Crystal  Space group  Theory  Computed direct band gap [eV]  experiment
tetragonal MgGeO3  P4mm, No. 99  HSE06@PBE  4.339  MgGeO3 (Pbca): optical gap = 5.68 eV (polycrystal, 295 K, diffuse reflectance)